First-principles data

Formula & Symmetry & Case & Functional & Remark & Result & measured \\
\hline
Be$_2$ClN$_2$Y & P$\bar{6}$m2 & (0001) plane strained biaxially by -0.8% & DFT-LDA & - & electron effective mass m* 0.98 m0 & - \\
BeSnCTe & I212121 & - & r2SCAN+D3(BJ) & doubtful & electronic density of states near the Fermi level (within about 0.2 eV) 0.103 states/eV per atom & - \\
In4GaAlP6 & Cm & +2.25% shear strain between [001] and [010] & r2SCAN+D3(BJ) & - & E(ε) − E(0) 0.980 meV atom⁻¹; shear stress 0.593 GPa & - \\
face-centered cubic Nb & - & - & AM05 & - & volume 18 A^3/atom & Nb (Im-3m): volume = 17.98 Å³/atom (diffraction) \\
MgO$_3$Zn$_2$ & P3m1 & (0001) plane strained biaxially by -2.4% & GGA-PBEsol & - & volume 12 A^3/atom & - \\
alpha-NaS & - & (0001) plane strained biaxially by -2% & HSE06@PBE & - & calculated VBM–CBM gap 1.8 eV & - \\
AlB2-type B$_2$Nb & - & P = 10 GPa & rSCAN & - & volume 9 A^3/atom & - \\
AsIn$_6$P$_5$ & P3m1 & - & GGA-PBEsol & without LO-TO splitting & maximum zone-center phonon frequency (no LO-TO splitting) 328 cm⁻¹ & - \\